crystal & symmetry & system & theory & remark & result & observed \\
\hline
cubic strontium dichloride & - & neutral Sr vacancy, 24-atom cell & PBE+D3 & - & computed widest gap near the Fermi level 5.357 eV; computed gap between filled and empty levels 0.000 eV & undoped SrCl2 (Fm-3m): band gap 7.5 eV (Cl K and L2) \\
HfN$_7$NbTaZr$_4$ & #8 & - & PET-MAD-S 1.6 (machine-learned potential) & - & bulk modulus 224 GPa & - \\
TiGa3 & - & (100) film, about 8 Å thick & PBEsol & - & lattice constant a 3.757 Å; lattice constant b 8.699 Å; mean distance to the nearest neighbour 2.663 Å; height between the outermost atoms 5.811 Å & - \\
C$_2$MoSi & #186 & - & LDA & - & density of states within about 0.2 eV of the Fermi level 0.352 states/eV per atom & - \\
nickel monoaluminide (NiAl) & - & slab cut parallel to the (110) plane, about 14 Å thick, with Fe for the outermost Al & PBEsol & - & density of states within about 0.2 eV of the Fermi level 0.685 states/eV per atom; spin polarisation near the Fermi level -37.94 %; largest spin moment on one atom 3.043 μB & - \\
TlSe-type thallium indium sulfide & - & (100) surface, 15.5 Å film & r2SCAN & - & ionization potential 6.10 eV & - \\
ordered GeS$_{0.5}$Se$_{0.5}$ & #11 & 2D sheet, 3 layers & LDA & - & computed band gap 1.04 eV & bulk GeS0.5Se0.5 (alloy, Pnma): band gap 1.38 eV (polarised absorption and photoreflectance) \\
stishovite (silicon(IV) oxide) & - & Si-site Ag, 1 in 8 & LDA & doubtful: it includes the strain energy of another functional's geometry & substitution energy 10.62 eV & - \\